DFT results

| crystal | symmetry | case | method | result | observed |
|---|---|---|---|---|---|
| ThRb$_{2}$H$_{6}$ | P-62m | - | r2SCAN | net moment 0.0 μB per atom | - |
| Bi$_{4}$K$_{3}$Te$_{8}$ | P-3m1 | - | r2SCAN | net moment 0.0 μB per atom | - |
| PtIrSi(111) slab | Pnma | - | r2SCAN | work function 5.2 eV | - |
| Zr$_{5}$Mg$_{2}$N$_{8}$ | Immm | - | r2SCAN | density 4.88 g/cm³; energy above competing phases 107 meV/atom; cohesive energy 6.27 eV/atom | - |
| PdTl2 | I4/mcm | (211) surface | r²SCAN+rVV10 | surface energy 0.8 J/m² | - |
| beta-Li3TaO4 | C2/c | - | r2SCAN | electron self-trapping energy 1.01 eV; depth of the self-trapped electron's level 2.45 eV; depth of the level of an electron self-trapped on Ta 2.45 eV | - |
| Sn$_{2}$CuNb$_{4}$Si | I4/mcm | - | r2SCAN | energy of formation -0.4 eV per atom | - |
| solid solution of 40 mol% CuGaS$_{2}$ in CuGaSe$_{2}$, Zn-doped at a level of 10^20.55 cm⁻³, after growth at 950 °C with anion share 1 and Cu share 1 | - | - | HSE (33% exact exchange) | acceptor level 0.0585 eV | - |
| chromium oxide bromide | Pmmn | compare: mixture | RPBE against the same mixture | energy in RPBE above the mixture of its competing phases 48 meV per atom | - |
| Heusler Ni2MnGe | Fm-3m | (210) surface | RPBE | adsorption energy of H by RPBE -0.58 eV; adsorption energy of CH3 by RPBE 0.49 eV; adsorption energy of H less that of CH3 by RPBE -1.07 eV | - |
| C-doped Ge(001) in Sb ambient (Δμ_Sb = −0.08 eV) | - | - | r2SCAN | surface energy 0.311 J/m²; mean surface stress 0.162 N/m; distance to a phase boundary 0.75 eV; segregation energy -0.107 eV | - |
| trisodium orthonitrate | P-42$_{1}$c | - | r2SCAN | energy above competing phases 32 meV/atom | - |
| hexagonal KSF | P6$_{3}$mc | site: K1 | r²SCAN+U ΔSCF estimate, scaled to measurement | estimated energy of Eu²⁺'s lowest 4f-5d absorption 4.06 eV | - |
| LiCl·H$_{2}$O | Cmcm | - | r2SCAN | density 1.81 g/cm³; energy above competing phases -20 meV/atom; cohesive energy 3.55 eV/atom | LiCl(H2O) (tetragonal): density = 1.78 g/cm³ |
| yttrium selenide fluoride | Pmmn | - | HSE06+D3 | computed least direct gap 3.56 eV; density 4.50 g/cm³; energy above competing phases 184 meV/atom | - |
| SnO2 | P-3m1 | (0001) surface | rev-vdW-DF2 | ionization potential 8.4 eV | SnO2 (P42/mnm): ionisation energy = 7.9 eV (valence band maximum relative to vacuum) |
| Ga$_{3}$InN$_{4}$ | P6$_{3}$mc | gap: G0W0, wavelength: 589, thickness: 500 | G0W0 from r²SCAN (with r²SCAN's spin-orbit coupling added) | computed band gap with spin-orbit coupling 2.47 eV; computed excess of the least direct gap over the band gap with spin-orbit coupling 0.00 eV | Ga3InN4 (alloy, P63mc): band gap = 2.55 eV (film, 105 nm, 295 K, optical transmission) |
| NiFeSi | Pnma | - | r2SCAN | largest atomic moment 2.32 μB; magnetisation 0.00 T; size of the spin polarisation at Fermi level 0.0 %; lead of parallel spins over the best other order -18 meV per magnetic atom | - |
| Pd$_{4}$Nd$_{8}$CaBa$_{3}$O$_{20}$ | Pnc2 | - | r2SCAN | energy of formation -2.9 eV per atom | - |
| Cs2YbI4 | Cmce | no spin | r²SCAN+rVV10 | density 4.53 g/cm³; cohesive energy 3.14 eV/atom | - |
| SiO$_{2}$ with ATO topology at 230 K and 3.5 bar | - | 10% Kr in Ar | VASP (rev-vdW-DF2) | selectivity 21.1 | - |
| Cu3Au-type Pt$_{3}$Ti | - | - | PBEsol | net moment 0.0 μB per atom | - |
| MgLa$_{2}$BaO$_{5}$ | I4/mcm | ion: Cu, by: interstitial, directions: 1 | r²SCAN (on a learned potential's structures, which DFT didn't relax again where its forces were small, with any size correction from that potential's own relaxations) | migration barrier for interstitial Cu 1.80 eV | - |
| potassium tetrachloroborate | P2$_{1}$ | - | r²SCAN+rVV10 | electron self-trapping energy 1.74 eV; depth of the self-trapped electron's level 4.70 eV | - |
| CdW2O2S5 | C2 | - | r²SCAN+D4 | energy of formation -0.9 eV per atom | - |
| Ga$_{5}$AlB$_{6}$O$_{18}$(10-14) slab | P-3 | - | r2SCAN | surface energy 0.9 J/m² | - |
| Heusler InAg$_{2}$Sc(100) slab | - | - | r²SCAN+rVV10 | surface energy 1.5 J/m² | - |
| Th$_{3}$O$_{4}$Se$_{2}$ | I4/mmm | - | r²SCAN+rVV10 | volume 18 Å³ per atom | - |
| rubidium tin tribromide | Pna2$_{1}$ | - | r²SCAN+rVV10 | net moment 0.0 μB per atom | - |
| zb-AlGaN$_{2}$ layer (thickness d = 20 µm, doping N = 5.5 × 10¹⁵ cm⁻³) | - | - | PBE bands corrected to HSE06 with PBE electron-phonon scattering, in energy-diffusion and device equations | breakdown voltage 3420 V; peak field at breakdown 2.84 MV/cm | - |
| PtY$_{2}$Lu | Pnma | species: H2 O2 | r2SCAN | energy given off on taking up H2 2.40 eV per molecule; mass that the first step takes up as H2 0.37 %; energy given off on taking up O2 12.90 eV per molecule; mass that the first step takes up as O2 4.4 % | - |
| RaBaPt | F-43m | - | r²SCAN+rVV10 | volume 38 Å³ per atom | - |